When In3AlSbP2As [Ima2] (-1% biaxial strain in the (001) plane) is calculated with DFT-HSE06, the theoretical minimum direct energy gap is 0.733 eV, the total energy per atom referenced to zero strain is 1.572 meV per atom and the direction-averaged in-plane stress σ_ip (positive for tension) is -0.970 GPa.

When HfScCu2Si2 [P2_1/m] (biaxially strained by +2.4% in the (100) plane) is calculated with DFT-r2SCAN, the unit-cell parameter a is 6.376 Å, the lattice constant b is 4.021 Å, the unit-cell parameter c is 7.374 Å, the mass per unit volume is 7.145 g cm⁻³, the mean distance to the closest neighbouring atom is 2.537 Å and the minimum first-shell distance around Cu is 2.410 Å.

When La2Sc4Sb2S [Cm] is calculated with MACE-MPA-0 (machine-learned potential), the shear modulus (VRH average) is 21.54 GPa, the Hill-averaged Young's modulus is 56.25 GPa, the Poisson's ratio from the Hill-averaged bulk and shear moduli is 0.306, the longitudinal sound speed in the polycrystalline material is 3.875 km/s, the speed of sound (shear waves, polycrystal) is 2.050 km/s and the θ_D from elastic constants is 229.1 K.

When NbSn4 [I-42m] (in the VSn4 lattice) is calculated with DFT-PBEsol, the theoretical band gap is 0.00 eV.

When LaCo6As2 [P4/mmm] is calculated with PET-OMat-S (machine-learned potential) (remark: without LO-TO splitting), the highest phonon wavenumber at q = 0 (without LO–TO splitting) is 287 1/cm.

We ran GAM on Ti2Ta5 [I4/mmm] and found that its cell volume per atom is 18.1 Å^3/atom.

We ran r2SCAN+SOC on W and found that its cell volume per atom is 15.9 Å^3/atom. In experiments on W (Im-3m), the volume is 15.85 Å³/atom (diffraction).

We ran rev-vdW-DF2 on TiReSe2Te2 [C2/m] and found that its cell volume per atom is 23.2 Å^3/atom.

When Nb4Ir3Pt [P2/m] (at 5 GPa) is calculated with DFT-r2SCAN, the cell volume per atom is 15.6 Å^3/atom.

We ran DFT-HSE06 on Mg2Zn3S2Te3 [R3m] and found that its unit-cell parameter a is 4.213 Å, its unit-cell parameter c is 52.04 Å, its mass per unit volume is 4.307 g cm⁻³, its mean distance to the closest neighbouring atom is 2.502 Å, its minimum first-shell distance around S is 2.345 Å and its maximum distance from S to its first-shell neighbors is 2.521 Å.

When InGaNSb [P3m1] is calculated with DFT (LDA), the density of states within about 0.2 eV of the Fermi energy is 0.205 states/eV per atom.

We ran mTASK on Mg5TeSe4 [Immm] (ε_biax = +2% in the (100) plane, all other strains zero) and found that its hole effective mass (harmonic mean over directions) is 0.467 mₑ.

We ran PBEsol+SOC on UCo2 [Fd-3m] and found that its density of states within about 0.2 eV of the Fermi energy is 1.627 states/eV per atom, its maximum local spin moment is 0.656 μ_B and its maximum absolute local orbital moment is 0.321 μ_B.

We ran DFT-r2SCAN on Y2GaAl4Si [Amm2] (biaxially strained by -0.75% in the (001) plane) and found that its unit-cell parameter a is 4.519 Å, its lattice constant b is 6.063 Å, its unit-cell parameter c is 11.04 Å, its mass per unit volume is 4.212 g cm⁻³, its mean distance to the closest neighbouring atom is 2.741 Å and its minimum first-shell distance around Al is 2.597 Å.

When SrMoO4 [I4_1/amd] is calculated with DFT-HSE06, the K_0 is 63 GPa. In the lab, SrMoO4 (I41/a) shows a bulk modulus of 73 GPa.

We ran DFT-PBEsol on MgPd2Ag [P4/mmm] and found that its cell volume per atom is 15.5 Å^3/atom.

When PtFe4Ni3 [C2] (+1.5% axial strain in the [100] direction) is calculated with DFT-r2SCAN, the density of states within about 0.2 eV of the Fermi energy is 0.753 states/eV per atom, the spin polarization around the Fermi energy is -65.20 % and the maximum local spin moment is 3.005 μ_B.

We ran MACE-MPA-0 (machine-learned potential) on ZrVFe2Ir2Ga2 [P-4m2] and found that its K_0 is 178 GPa.

When La2Ir3PdSi4 [P-4m2] is calculated with SevenNet-0 (machine-learned potential), the cell volume per atom is 18.1 Å^3/atom.

When RuNiPtTi [F-43m] is calculated with optB88-vdW+SOC, the theoretical band gap is 0.00 eV.

We ran DFT-PBEsol on Ag6ZnGa [P-6m2] (at 3 GPa) (remark: doubtful: the k-mesh, or the interpolation on it, may be too coarse) and found that its density of states within about 0.2 eV of the Fermi energy is 0.275 states/eV per atom.

We ran MACE-MPA-0 (machine-learned potential) on Mn2Fe3Ni5 [P4/mmm] and found that its lowest zone-center optical phonon frequency (negative if imaginary) is 66.58 1/cm.

We ran TM on tetradymite-type Bi2Te2Se [R-3m] (+1.5% uniaxial strain along [1-100]) and found that its theoretical minimum direct energy gap is 0.290 eV. Experiment gives unstrained Bi2Te2Se (kawazulite, rhombohedral tetradymite-type, R-3m) a band gap of 0.3 eV (single crystal, 295 K, infrared reflectance with Kramers-Kronig analysis).

When Rh3Zn2As [P-3m1] (in the Rh3Zn2Sb lattice) is calculated with DFT-HSE06, the density of states within about 0.2 eV of the Fermi energy is 0.232 states/eV per atom.